Computed values

When BiTeI (space group P3m1) is calculated with HSEsol, the lattice parameter a is 4.329 Å and the unit cell dimension c is 6.940 Å. Experiment gives it a = 4.31, c = 6.83 Å (CdI2 type (C6)). We ran revPBE+D3 on the barium iron fluoride BaFeF4 (space group Cmc2_1) and found that its Fe spin moment is 3.30 Bohr magnetons. Measurements on it find an ordered moment of 4.2 μB (for Fe). When rock-salt SrSe (space group Fm-3m) is calculated with HSE06+D3, the formation enthalpy is -2.38 eV per atom. In the lab, SrSe (Fm-3m) shows a formation enthalpy of -385.8 kJ/mol, or -1.999 eV/atom (298 K). When scheelite-type SrMoO4 (space group I41/a) is calculated with r2SCAN+rVV10, the v_L is 5.17 km s⁻¹, the transverse acoustic velocity is 2.80 km s⁻¹ and the Debye temperature θ_D is 380 K. In experiments on SrMoO4 (I41/a), the longitudinal speed of sound is 5.106 km/s (298 K, Hill average from single-crystal elastic constants, ultrasonic pulse), the transverse speed of sound is 2.712 km/s (Hill average from single-crystal elastic constants, ultrasonic pulse) and the Debye temperature is 373 K (calorimetric, relaxation calorimetry). When Ta (space group Im-3m) is calculated with DFT-r2SCAN, the crystal cohesive energy is 7.96 eV per atom. In the lab, it shows a cohesive energy of 8.12 eV per atom (heat of sublimation). When the manganese bromide MnBr2 (space group P-3m1) is calculated with DFT-r2SCAN, the mean atomic volume is 28.1 A^3/atom. When W5Si3-type Cr5Si3 is calculated with DFT-PBEsol, the magnetic moment is 0.00 μ_B/atom. When rutile MgF2 is calculated with revPBE+D3 (remark: the highest of several in any direction), the longitudinal-optical (LO) phonon frequency at the Brillouin zone center is 599 cm^-1. We ran rev-vdW-DF2 on perovskite YTiO3 and found that its magnetic moment is 0.20 μ_B/atom. As measured, YTiO3 (Pnma) has a saturation moment per atom of 0.16 μB (orthorhombic GdFeO3-type perovskite, single crystal, magnetometry). When Fe2BP3O12 (space group P6_3/m) is calculated with DFT-PBEsol, the formation enthalpy is -2.01 eV per atom. We ran DFT-r2SCAN on spinel CdFe2O4 (space group Fd-3m) and found that its Fe spin moment is 3.90 Bohr magnetons. When Cs2ZnSn3Se8 (space group P212121) is calculated with SCAN, the mean atomic volume is 34.2 A^3/atom. In the lab, it shows a volume of 32.44 Å³/atom (293 K, diffraction).